{"formula": "GaAl3As3Bi", "sg": "R3m", "xc": "GFN1-xTB (tight binding)", "mean atomic volume [Å³/atom]": 26}
{"formula": "cadmium mercury sulfide Cd3HgS4", "sg": "Cm", "xc": "Stillinger-Weber (force field)", "mean atomic volume [Å³/atom]": 25}
{"formula": "NaInS2", "sg": "R-3m", "xc": "DFT (LDA)", "mean atomic volume [Å³/atom]": 20, "experiment": "volume 20.76 Å³/atom (diffraction)"}
{"formula": "HZO (HfZrO4)", "sg": "R-3m", "xc": "DFT (PBEsol)", "mean atomic volume [Å³/atom]": 11}
{"formula": "Sn2CGe", "sg": "R3m", "xc": "DFT (PBEsol)", "mean atomic volume [Å³/atom]": 22}
{"formula": "titanium monosilicide (TiSi)", "sg": "Cmmm", "xc": "DFT (r2SCAN)", "mean atomic volume [Å³/atom]": 14}
{"formula": "tantalum sulfide Ta2S5", "sg": "C2/m", "xc": "PET-MAD-S 1.6 (machine-learned potential)", "mean atomic volume [Å³/atom]": 30}
{"formula": "In2Ga2P2SbAs", "sg": "Pm", "case": "Pm order with 62% unlike pairs", "xc": "PET-MAD-S 1.6 (machine-learned potential)", "mean atomic volume [Å³/atom]": 26}